Eu4OBr6 (P63mc): theory against experiment

Lattice constant a. Calculations give 9.962 Å with PBE+U. Measurements give 9.82 Å (X-ray diffraction) and 9.826 Å (diffraction).

Volume. Calculations give 29.78 Å³/atom with PBE+U and 27.68 Å³/atom with r2SCAN+rVV10. In the lab it is 28.51 Å³/atom (diffraction).

Lattice constant c. Calculations give 7.624 Å with PBE+U. Experiment gives 7.497 Å (X-ray diffraction) and 7.5 Å (diffraction).